We ran r²SCAN on La2Ti4CoIr3 in Amm2, no. 38 and found that its density of states within about 0.4 eV of the Fermi level is 0.860 states/eV per atom, its highest zone-centre vibration of the computed cell is 321.6 cm⁻¹ and its energy of mixing from LaTi2Ir2 and LaTi2Co2 in the I4/mmm structure is 0.187 meV/atom.
We ran r²SCAN on AlB2N2P in I-4m2, no. 119 (at p = 5 GPa) and found that its volume is 9.2 Å³/atom.
We ran GFN1-xTB (tight binding) on hexagonal-diamond Ge and found that its volume is 24.3 Å³/atom. Experiment gives Ge (Fd-3m) a volume of 22.63 Å³/atom (diffraction).
We ran PET-MAD-S 1.6 (machine-learned potential) on LiZrIrGe in F-43m, no. 216 and found that its formation energy is -0.71 eV/atom.